As measured, Co2B (tetragonal CuAl2-type, I4/mcm) has an ordered moment of 0.8 μB (for Co). r2SCAN+rVV10 gives Co<sub>2</sub>B (space group No. 12) an average DOS within approximately ±0.2 eV of the Fermi level of 0.680 states/eV per atom, a near-E<sub>F</sub> spin polarization of -56.04 % and a maximum site-projected spin moment of 1.450 μB.

DFT (LDA) predicts that Ti<sub>6</sub>Al<sub>2</sub>C (space group No. 189) has an average DOS within approximately ±0.2 eV of the Fermi level of 0.795 states/eV per atom.

WC predicts that ordered Sn<sub>0.25</sub>Ge<sub>0.125</sub>Si<sub>0.625</sub> (space group No. 156) ((0001) biaxial strain, ε = -1.6%) (remark: doubtful: the average over energy may be far from the value at the Fermi level itself, and can even change the other way) has an average DOS within approximately ±0.2 eV of the Fermi level of 0.110 states/eV per atom.

DFT (PBEsol) predicts that MgTiZnPt (space group No. 216) has an average DOS within approximately ±0.2 eV of the Fermi level of 0.488 states/eV per atom, an avg. Fermi velocity v<sub>F</sub> of 2.887 10⁵ m/s, a G<sub>H</sub> of 52.97 GPa, a VRH Young's modulus of 140.4 GPa, an intraband plasma frequency ω<sub>p</sub> (isotropic average) of 2.489 eV and a directionally averaged resistivity–mean free path product of 20.56 10⁻¹⁶ Ω m².